| formula | symmetry | case | theory | volume [A^3/atom] | experiment |
|---|---|---|---|---|---|
| TiSiO4 | P2 | +1.5% [010] uniaxial strain | rigid-ion Morse (force field) | 15.8 | - |
| ordered ZnSe0.4Te0.6 | C2/m | - | PET-OMAD-S (machine-learned potential) | 21.1 | - |
| Ga | Cmce | -0.8% [010] uniaxial strain | MACE-MPA-0 (machine-learned potential) | 20.2 | unstrained Ga (Cmce): volume = 19.47 Å³/atom (diffraction) |
| MoSSe | P-6m2 | - | PET-MAD-S 1.6+D3(BJ) (machine-learned potential) | 19.1 | - |
| LiCoV3O8 | C2/m | - | PBE+U | 11.8 | - |
| Ti4CN3 | Cmmm | -2% biaxial strain parallel to (001) | r²SCAN | 9.4 | - |
| MgY2Te4 | P-6m2 | +2% biaxial strain parallel to (0001) | r²SCAN | 41.6 | - |
| ordered In0.25Ga0.375Al0.375N | Pm | -2% biaxial strain parallel to (001) | PET-OMat-S (machine-learned potential) | 12.0 | - |